* LiRbFBr in R3m, #160: r2SCAN+D4 electron effective mass 0.47 electron masses
* Sn$_{2}$SSe$_{3}$ in P$\bar{3}$m1, #164, +3% biaxial strain in the (0001) plane, other dimensions held: PBE+D3(BJ) electron effective mass 0.09 electron masses
* BaAg2ZrTe4 in Cmm2, -0.5% uniaxial strain along [010]: AM05 electron effective mass 0.51 electron masses
* Ta$_{2}$O$_{5}$ in Pmmn, #59, +3% uniaxial strain along [001], other dimensions held: DFT-PBE electron effective mass 0.53 electron masses
* CaCdZnS3 in P3m1: GLLB-SC electron effective mass 0.22 electron masses
* MnBr$_{2}$ in C2/m, #12, +1.6% biaxial strain in the (001) plane, other dimensions held: MS2 (remark: doubtful) electron effective mass 1.92 electron masses
* K$_{2}$Ge$_{2}$Se$_{5}$ in P2$_{1}$/m, #11, +4.5% shear strain between [001] and [010]: DFT-PBE electron effective mass 0.36 electron masses
* InGa5N6 in Cm, +0.5% biaxial strain in the (001) plane: DFT-PBEsol electron effective mass 0.13 electron masses
* MoWSe$_{2}$Te$_{2}$ in P3m1, #156, +0.75% biaxial strain in the (0001) plane: DFT (LDA) electron effective mass 0.48 electron masses
* SnHfTe4 in #82, +2.4% biaxial strain in the (001) plane: DFT-PBEsol (remark: doubtful: the gap is so narrow that the bands may be inverted) electron effective mass 0.65 electron masses
* W2SSe3, sheet, +0.8% uniaxial strain in its plane, at right angles to a shortest lattice vector: GFN1-xTB (tight binding) electron effective mass 0.45 electron masses
* SnSi$_{5}$C$_{6}$ in P3m1, #156, -2% uniaxial strain along [1-100]: DFT-PBEsol (remark: doubtful: the gap is so narrow that the bands may be inverted) electron effective mass 0.41 electron masses
* Hf$_{2}$SiGeO$_{8}$ in Pmmm, #47: DFT-PBEsol electron effective mass 0.34 electron masses
* TiHfO$_{4}$ in Pmc2$_{1}$, #26, -0.75% biaxial strain in the (100) plane: DFT-r2SCAN electron effective mass 1.57 electron masses
* SiGe$_{3}$O$_{8}$ in C2/m, #12: rev-vdW-DF2 electron effective mass 0.26 electron masses
* InScO$_{3}$ in R3c, #161, +1.5% biaxial strain in the (10-10) plane, other dimensions held: DFT-PBE electron effective mass 0.39 electron masses
* Sb2AsPS8, sheet: DFT-r2SCAN electron effective mass 0.56 electron masses
* PtZrGe in F$\bar{4}$3m, #216: DFT-PBEsol electron effective mass 1.10 electron masses
* AlScY$_{2}$N$_{4}$ in Cm, #8: DFT-r2SCAN electron effective mass 0.32 electron masses
* GaScAl2O6 in R3, +1.6% biaxial strain in the (11-20) plane, other dimensions held: DFT-PBE electron effective mass 0.41 electron masses
* h-BN in P6$_{3}$/mmc, #194, +2.4% uniaxial strain along [11-20]: non-SCC DFTB+LJ (tight binding) electron effective mass 0.60 electron masses
* Ge$_{4}$SSe$_{2}$Te in Pm, #6: rev-vdW-DF2 electron effective mass 0.28 electron masses
* Zn3S2Se in I-4m2, -1.5% biaxial strain in the (001) plane: GLLB-SC electron effective mass 0.17 electron masses
* ottemannite Sn$_{2}$S$_{3}$: rVV10 (remark: doubtful) electron effective mass 0.54 electron masses
* GaAl$_{2}$InO$_{6}$ in R3, #146, +3% biaxial strain in the (0001) plane: PBE+D3 electron effective mass 0.26 electron masses
* SnZrPb$_{2}$O$_{6}$ in P4/mmm, #123: DFT-PBEsol electron effective mass 0.28 electron masses
* TiZrO$_{4}$ in P2$_{1}$/m, #11: DFT-PBEsol electron effective mass 1.25 electron masses
* cubic TiSrO$_{3}$ in Pm$\bar{3}$m, #221: DFT-PBE electron effective mass 0.58 electron masses; vs measured: electron mass = 1.5 mₑ (a cyclotron mass, at a low temperature, by quantum oscillations, on electron-doped single crystals)
* MnLiO$_{2}$ in P2/c, #13, at 2 GPa: DFT-PBE electron effective mass 1.66 electron masses
* SnCdSi$_{2}$O$_{7}$ in C2, #5, +0.75% biaxial strain in the (001) plane: DFT-PBE electron effective mass 0.35 electron masses
* t-Se, -2.25% uniaxial strain along [11-20], other dimensions held: r2SCAN+D3(BJ) electron effective mass 0.20 electron masses
* LaSb$_{5}$O$_{12}$ in R$\bar{3}$m, #166, -1.2% biaxial strain in the (0001) plane: revPBE electron effective mass 1.03 electron masses